Formula & Symmetry & Case & Method & Remark & Calculated band gap [eV] & lab value \\
\hline
PdCoSi4 & R-3m & at 16 GPa & LAK & doubtful: it relaxed to a cell whose proportions differ from the given one's by over 8% & 0.00 & - \\
lead zirconium oxide & Pm$\bar{3}$m, No. 221 & at 6 GPa & rSCAN & - & 2.88 & - \\
InSb2P3 & Imm2 & on the lattice of InAl2P3 & GGA-PBE & - & 0.00 & - \\
rock-salt niobium(IV) carbide & - & under biaxial strain of -4.5% in the (111) plane & GGA-PBEsol & - & 0.00 & unstrained NbC (NaCl type, Fm-3m): band gap = 0 eV (a metal, no gap) \\
barium osmium hydride (Ba$_{2}$OsH$_{6}$) & Fm$\bar{3}$m, No. 225 & - & HSE06@PBE & - & 3.13 & - \\
magnesium copper oxide (MgCu$_{2}$O$_{3}$) & P4mm, No. 99 & - & r²SCAN & - & 0.00 & MgCu2O3 (Pmmn): band gap = 1.0 eV \\
BiNbBaNaO$_{6}$ & F$\bar{4}$3m, No. 216 & at 4 GPa & GGA-PBEsol & - & 0.00 & - \\
aluminum orthotantalate & P1, No. 1 & Cm chemical order, 62% hetero-pairs & LDA & - & 3.56 & - \\
Ca-Pt compound CaPt & P2$_{1}$3, No. 198 & - & GGA-PBEsol & - & 0.00 & - \\
lead titanium oxide & Amm2, No. 38 & - & GGA-PBEsol & - & 2.13 & - \\
ordered Al$_{2.5}$Ga$_{0.5}$N$_{2}$As & P31m, No. 157 & - & GGA-PBE & - & 0.23 & - \\
calcium titanium trioxide & Amm2, No. 38 & - & HSEsol & - & 3.73 & CaTiO3 (Pnma): band gap = 3.4 eV (n-type) \\
tin zinc telluride (SnZnTe$_{2}$) & R$\bar{3}$m, No. 166 & at 3 GPa & PBEsol+D3(BJ) & - & 0.00 & - \\
monoclinic nickel tungsten oxide & - & AFM, alternating (001) planes & B3LYP & - & 3.95 & NiWO4 (wolframite, P2/c): band gap = 2.97 eV \\
alpha-cristobalite GeO2 & P41212 & +2.4% biaxial strain in the (001) plane, other dimensions held & mBJ & - & 6.06 & unstrained GeO2 (rutile, P42/mnm): band gap = 4.68 eV (10 K, optical absorption) \\
C15 Al$_{2}$Ca & - & +3% (001) biaxial strain, out-of-plane dimension fixed & LDA & - & 0.00 & - \\
chromium ditelluride & - & isolated sheet, uniaxial strain ε$_{xx}$ = -1.6%, x ∥ shortest lattice vector & LDA & - & 0.00 & - \\
ordered In$_{0.5}$Ga$_{0.5}$P & P3m1, No. 156 & +2% [0001] uniaxial strain, lateral dimensions fixed & r²SCAN & - & 0.92 & unstrained In0.5Ga0.5P (alloy, F-43m): band gap = 1.9 eV (298 K, direct, random alloy (disordered Ga/In)) \\
Zn$_{2}$PBr & - & isolated sheet & GGA-PBEsol & - & 0.25 & - \\
SiS2-type beryllium diiodide & - & uniaxial strain ε = +1.6% along [001] & HSE06 & - & 4.78 & - \\
Lu4Bi3P & Pm-3m & on the lattice of Lu4Sb3P & GGA-PBE & - & 0.00 & - \\
In$_{2}$ScBN$_{4}$ & C2/m, No. 12 & - & revTPSS & - & 0.24 & - \\
mercury hydride (Hg$_{2}$H) & P$\bar{3}$m1, No. 164 & cell parameters taken from Ag$_{2}$H & LDA & - & 0.00 & - \\
hexagonal Na3Bi & P63/mmc & - & WC & - & 0.00 & Na3Bi (monolayer (single triple layer), (001) oriented, P63/mmc): band gap = 0.44 eV (monolayer, film, 5 K, scanning tunnelling spectroscopy) \\